Simulation summary

In the lab, HfO2 (phase not stated) shows an electron affinity of 2.5 eV. SCAN gives the (010) surface plane of m-hafnium oxide (5.2 Å slab) an electron affinity χ of 1.73 eV. GGA-PBEsol gives the (110) surface plane of α′-CoFe (10.0 Å slab) a density of states within about 0.2 eV of the Fermi energy of 0.759 states/eV per atom, a degree of spin polarisation around E_F of -55.23 % and a maximum local spin moment of 2.797 Bohr magnetons. r²SCAN gives S substituting for P (site 2 of 2) in TiP-type HfP in P63/mmc (1 in 16) a lattice parameter along the a axis of 3.665 Å, a unit-cell parameter c of 12.32 Å, a mean dopant-site bond length (CN = 6) of 2.576 Å and a per-atom volume change ΔV/V_0 of -0.264 %. LDA predicts that ordered Rb0.5K0.5WO3 in Fm-3m has a mean atomic volume of 12.0 Å3/atom. GGA-PBEsol predicts that the neutral O self-interstitial (O(i)) in MnInAlO4 in Imma (28 atoms per supercell, pure elements as reference) (remark: not the ground state) has a defect formation enthalpy ΔH_f of 1.29 eV. PW91 gives Mo3ReS4Se4 in Pm a density of states within about 0.4 eV of the Fermi energy of 0.241 states/eV per atom. GGA-PBEsol gives a neutral N vacancy (site 2 of 6) in GaAlN2 in Cm (24-atom cell, from the pure elements) a defect formation enthalpy ΔH_f of 3.73 eV. rVV10 predicts that a two-dimensional structure of 1T-iron(II) iodide (3L) has a mean NN distance of 2.851 Å, a vertical height h between the lowest and highest atoms of 16.73 Å and a mean interlayer d-spacing of 6.726 Å. LDA gives ordered In0.75Ga0.25P0.25Sb0.75 in Pmm2 a ΔE_f of -0.12 eV atom⁻¹. LDA gives BaSrRuO4 in I4mm a density of states within about 0.4 eV of the Fermi energy of 0.486 states/eV per atom. In experiments on bulk Sb2Te3 (tetradymite, R-3m), the band gap is 0.3 eV (298 K). HSE gives a sheet of Sb2Te3 in R-3m (3 layers) a computed energy band gap of 0.43 eV. GGA-PBE gives ordered Cs0.5Rb0.5CuHfN2 in I-42m a ρ_calc of 6.451 g cm⁻³, a mean NN distance of 2.298 Å, a lattice parameter along the a axis of 5.369 Å, a unit-cell parameter c of 13.54 Å, a mean bond length at the Rb site for 6-fold coordination of 3.148 Å and a mean bond length at the Cs site for 6-fold coordination of 3.198 Å. r²SCAN gives a sheet of LiNH2O3 in P21/c (1 layer) an ionisation energy of 6.54 eV. When VO2 (P42/mnm) is measured, the volume is 9.77 Å³/atom (diffraction). GGA-PBE gives tetragonal rutile vanadium dioxide a mean atomic volume of 10.0 Å3/atom. GGA-PBE gives the (11-20) surface plane of europium digermanide (EuGe2) in P6/mmm (6.6 Å slab) a surface energy per unit area of 0.56 J/m2. GGA-PBEsol predicts that the (001) surface plane of α-sodium metavanadate (8.3 Å slab) has an ionisation energy of 7.00 eV. PBE0@PBE gives a neutral O-site vacancy (VO) (site 4 of 8) in ordered Sn0.125Ge0.125Si0.75O2 in C2 (calculated in a cell of 24 atoms) a computed maximum bandgap in the neighbourhood of the Fermi energy of 6.938 eV and a computed HOMO-LUMO gap of 6.938 eV. GGA-PBEsol gives NiCuAl2 in P4/mmm a ΔE_f of -0.46 eV atom⁻¹. GGA-PBEsol predicts that Ga substituting for Ge in GeSi9 in R3m (1 in 4) (remark: doubtful) has a net spin magnetisation per cell of 0.455 Bohr magnetons and a maximum local spin moment of 0.031 Bohr magnetons. GGA-PBEsol predicts that a neutral O interstitial in Co3NiSi8 in Cmmm (24-atom cell, from the pure elements) (remark: doubtful) has a defect formation enthalpy ΔH_f of -0.64 eV. SevenNet-l3i5 (machine-learned potential) gives Mg2AsCl in R3m (remark: doubtful: it relaxed to a cell whose proportions differ from the given one's by over 8%) a mean atomic volume of 26.4 Å3/atom. GGA-PBE gives the (010) surface plane of Ru2NiAl3 in Cmmm (6.2 Å slab) (remark: doubtful: it includes the strain energy of another functional's geometry) a surface energy per unit area of 2.17 J/m2. LDA gives a neutral Ga-site vacancy (VGa) (site 4 of 4) in ordered GaSb0.25As0.75 in P3m1 (32 atoms per supercell, pure elements as reference) (remark: doubtful: it includes the strain energy of another functional's geometry) a defect formation enthalpy ΔH_f of 1.84 eV. GGA-PBEsol gives the (100) surface plane of Si3CGe2 in Imm2 (5.4 Å slab) a surface energy per unit area of 1.23 J/m2. GGA-PBE predicts that a neutral Ti-site vacancy (VTi) in Ti2Zr3Al in R32 (24 atoms per supercell, pure elements as reference) (remark: doubtful: it includes the strain energy of another functional's geometry) has a defect formation enthalpy ΔH_f of 1.44 eV. WC predicts that the (110) surface plane of IrNi2Cu in Pmmm (8.5 Å slab) has a computed energy band gap of 0.00 eV. GGA-PBEsol gives Mg9Te8S in R3m (two solute atoms far from each other) a defect pairing energy (negative when pairing is favourable) of -0.092 eV. GGA-PBEsol predicts that Ge-site In (InGe) (site 2 of 2) in Ge2Si3C3Sn2 in R3m (doped with 25% indium) has a lattice parameter along the a axis of 3.573 Å, a unit-cell parameter c of 46.00 Å, a mean dopant-site bond length (CN = 4) of 2.568 Å and a per-atom volume change ΔV/V_0 of 1.806 %. HSE06@PBE predicts that the (101) surface plane of ordered Na2S0.5Se0.5 in P4/mmm (7.7 Å slab) has an ionisation energy of 4.66 eV. In experiments on CoPt (P4/mmm), the net moment is 1.2 μB/atom. r²SCAN predicts that L10 CoPt in P4/mmm has a magnetic moment per atom of 1.22 μ_B/atom. GGA-PBEsol gives ordered Sc0.6In0.2Al0.2N in I4mm a lattice parameter along the a axis of 3.150 Å, a unit-cell parameter c of 22.23 Å, a ρ_calc of 5.220 g cm⁻³, a mean NN distance of 2.130 Å and a shortest interatomic distance d_min of 2.021 Å. PBE+D3(BJ) gives W-site Ta (TaW) in NbWSe2Te2 in P-6m2 (1 out of 4) a substitutional energy of -0.60 eV.